magnesium tin sulfide Mg2SnS4 in P-3m1 by DD-RSH-CAM => calculated smallest direct gap 3.278 eV [experiment: Mg2SnS4 (orthorhombic, Pnma): band gap = 2.05 eV (approximate)]
K6OSe2 in P-3m1, +3% shear deformation between [1-100] and [0001] by DSH => calculated smallest direct gap 3.838 eV, median energy of the optical transitions 8.030 eV
ordered Cs0.5Rb1.5Cd2OTe2 in P1 by GW (G0W0 from r²SCAN) => calculated smallest direct gap 2.563 eV
Ag3AuTe2 in I4132 by M08-SO => calculated smallest direct gap 2.639 eV [experiment: band gap = 0.58 eV (cubic petzite, powder, 300 K, UV-Vis-NIR diffuse reflectance)]
zirconium tin oxide ZrSn2O6 in P-31m by GW (G0W0 from HSE06) => calculated smallest direct gap 5.602 eV
indium gallium aluminum phosphide In3Ga2AlP6 in Pm by HSE06@PBE => calculated smallest direct gap 1.896 eV
barium cadmium phosphide Ba2CdP2 in Cmc2_1, fixed Ba2MgP2 cell by DFT-HSE06 => calculated smallest direct gap 1.404 eV
Ba2BiTaO6 in C2/m by BLYP => calculated smallest direct gap 2.639 eV [experiment: Ba2BiTaO6 (R-3): band gap = 3.2 eV (film, 40 nm, optical absorption)]
Ga6As3P2Sb in Cm, uniaxially strained by +2% along [001] by LC-ωPBE => calculated smallest direct gap 5.170 eV, median energy of the optical transitions 8.543 eV
α′-Ga2S3 in Cc, +1.12% shear deformation between [001] and [010] by DFT-HSE06 => calculated smallest direct gap 3.000 eV, hole mass (harmonic mean over directions) 0.877 m_e, energy relative to the unstrained cell 0.434 meV/atom, shear stress 0.314 GPa [experiment: unstrained Ga2S3 (Cc): band gap = 3.2 eV]
yttrium copper oxide YCuO3 in Pbcm by r²SCANh => calculated smallest direct gap 2.367 eV
ScInC3N6 in Cm by DFT-HSE06 => calculated smallest direct gap 3.159 eV, median energy of the optical transitions 7.496 eV
Te in P3_121, +5.4% shear deformation between [11-20] and [1-100] by DFT-HSE06 => calculated smallest direct gap 0.962 eV, energy relative to the unstrained cell 2.232 meV/atom, shear stress 0.359 GPa [experiment: unstrained Te (P3121): band gap = 0.33 eV]
Ga2Al2NP3 in Cm by HSE12s => calculated smallest direct gap 1.184 eV
BaSbAsO6 in P312 by GW (G0W0 from r²SCAN) => calculated smallest direct gap 5.798 eV
strontium aluminum sulfide SrAl2S4 in I422 by DFT (LDA) => calculated smallest direct gap 3.747 eV
C6H5IN2 in P-1 by HISS => calculated smallest direct gap 2.524 eV, hole mass (harmonic mean over directions) 3.579 m_e
magnesium cadmium tin oxide Mg2CdSn3O6 in Cm by HSE06+D3 => calculated smallest direct gap 2.633 eV, hole mass (harmonic mean over directions) 0.805 m_e
ordered Cd0.2Hg0.6Mg0.2Te in R3m, under 3 GPa by DFT-HSE06 => calculated smallest direct gap 0.721 eV
Ba2Mg2PBiO in Cm by DFT (LDA) => calculated smallest direct gap 0.758 eV
H2Ca2O3 in P-3m1, uniaxially strained by -1.6% along [11-20] by ωB97X => calculated smallest direct gap 10.46 eV, median energy of the optical transitions 17.03 eV
cadmium lead selenide Cd5Pb2Se7 in R3m by DFT-PBEsol => calculated smallest direct gap 0.795 eV
intermetallic K2CdSn in Cmcm by r²SCAN0 => calculated smallest direct gap 1.348 eV
C10H18Br2N4S2Sn in P-1 by HSE06+D3(BJ) (remark: doubtful: the cell's symmetry or starting geometry may have kept it from a lower structure) => calculated smallest direct gap 4.554 eV